* BiInSb<sub>2</sub>Se<sub>6</sub> (Cm), ultrathin sheet, layer count 1: HSEsol (remark: doubtful) ionization potential (IP) 5.8 eV
* Pt<sub>3</sub>Ag<sub>5</sub> (R-3m), H<sub>i</sub>[0], Pt-rich case, periodic cell with 32 atoms: LDA (remark: doubtful: it includes the strain energy of another functional's geometry) formation enthalpy -0.5 eV
* Al6C3N2 (R-3m), Ga substituting for Al (next to 3 C), 1 in 24: HSE06 substitutional energy 1.3 eV
* Y<sub>2</sub>Sc<sub>3</sub>AlN<sub>6</sub> (Pm), S<sub>N</sub> (site 1 of 6), 1 out of 12: AM05 computed widest band gap in the vicinity of the Fermi level 0.312 eV, computed electronic gap between occupied and empty levels 0.000 eV
* (101) TiNbGe surface (P4/nmm), t<sub>film</sub> = 9.7 Å: HISS WF 3.1 eV
* ordered Zr<sub>0.5</sub>Ti<sub>0.5</sub>Te<sub>2</sub> (P2/m), Vac<sub>Te</sub>[0] (next to 2 Ti and 1 Zr), periodic cell with 24 atoms: LDA electronic density of states near the Fermi level (within about 0.4 eV) 0.515 states/eV per atom
* Al5P2AsSb2 (Imm2), (100) surface, 4.1 Å film: PBEsol+D3 (remark: doubtful: it includes the strain energy of another functional's geometry) specific surface energy 0.8 J/m2
* WC-type ZrTe: r2SCAN unit-cell parameter a 3.806 angstrom, lattice constant c 3.869 angstrom, density 7.486 g/cm^3, mean nearest-neighbor separation 2.928 angstrom, average distance from Te to its 6 nearest neighbors 2.928 angstrom [experiment: a = 3.76, c = 3.86 Å (diffraction)]
* Ag<sub>4</sub>TiSe<sub>4</sub> (I-42m), Hf<sub>Ti</sub>, 1 out of 4: GW (G0W0 from r2SCAN) computed widest band gap in the vicinity of the Fermi level 1.603 eV, computed electronic gap between occupied and empty levels 1.603 eV
* CsBr, film with its surfaces parallel to the (10-10) planes, roughly 13 angstroms thick: N12 ionization potential (IP) 4.4 eV
* (101) SrSc<sub>4</sub>Zn<sub>5</sub> surface (P4/mmm), t<sub>film</sub> = 10.0 Å: PBEsol specific surface energy 1.4 J/m2
* ordered GaTe<sub>0.25</sub>Se<sub>0.75</sub> (P6<sub>3</sub>mc), Ge<sub>Ga</sub> (site 1 of 4), 4.17% Ge-doped: rev-vdW-DF2 (remark: doubtful) net spin magnetization integrated over the cell 0.249 Bohr magnetons, largest local magnetic moment (spin contribution) 0.037 Bohr magnetons
* Ca<sub>2</sub>Ni<sub>3</sub>As<sub>4</sub> (P4mm), Ge<sub>As</sub> (5-fold site), 1 out of 16: r2SCAN+SOC (remark: doubtful: it includes the strain energy of another functional's geometry) substitutional energy 0.6 eV
* MgLaNO (Pca2<sub>1</sub>), Cu<sub>i</sub>[0], periodic cell with 32 atoms: r2SCAN maximum atomic displacement in the host lattice 0.736 angstrom
* Fe<sub>4</sub>Pt<sub>4</sub>Ni<sub>5</sub> (I4/m): PBEsol average volume per atom 12 Å³/atom
* SrMgAg (P4/nmm): HSE06 electronic density of states near the Fermi level (within about 0.2 eV) 0.580 states/eV per atom
* (110) MnRh<sub>2</sub>Ga surface (Fm-3m), t<sub>film</sub> = 4.2 Å: PBEsol specific surface energy 2.1 J/m2
* YCuOSe (P4/nmm), (100) surface, 9.6 Å film: HISS ionization potential (IP) 4.4 eV
* (110) TaCu<sub>2</sub>Zn<sub>3</sub> surface (P4/mmm), t<sub>film</sub> = 4.0 Å: PBEsol WF 4.4 eV
* CoNi<sub>3</sub>GeSi<sub>3</sub> (Pmm2): BEEF-vdW electronic density of states near the Fermi level (within about 0.4 eV) 0.246 states/eV per atom
* (001) RaAg<sub>2</sub>SiSe<sub>4</sub> surface (I222), t<sub>film</sub> = 4.2 Å: r2SCAN ionization potential (IP) 5.5 eV
* (10-10) Zr<sub>2</sub>PdAl<sub>3</sub> surface (P6<sub>3</sub>/mmc), t<sub>film</sub> = 4.6 Å: PBEsol specific surface energy 1.9 J/m2
* TeI<sub>4</sub> (P-1), S<sub>I</sub> (1-fold site), 1 out of 24: HSE06+D3(BJ) (remark: doubtful: a missing or small moment may come from starting with too little spin, or none) computed widest band gap in the vicinity of the Fermi level 1.863 eV, computed electronic gap between occupied and empty levels 0.000 eV
* Y<sub>2</sub>Pd<sub>2</sub>In (P4/mbm), Ni<sub>Pd</sub>, 1 out of 12: HSE06 substitutional energy 1.3 eV